Simulation summary

| formula | symmetry | system | method | cell volume per atom [Å^3/atom] | measured |
|---|---|---|---|---|---|
| ZnF2 | Fd-3m | - | PBE | 29 | ZnF2 (P42/mnm): volume 11.55 Å³/atom (diffraction) |
| orthorhombic InSbSe3 | Pnma, orthorhombic | - | r²SCAN+rVV10 | 27 | - |
| CaRu2B2 | I4/mmm | no spin | r²SCAN | 16 | - |
| orthorhombic Cs2MnZnAs2 (cesium manganese zinc arsenide) | Pccm, orthorhombic | - | r²SCAN+rVV10 | 28 | - |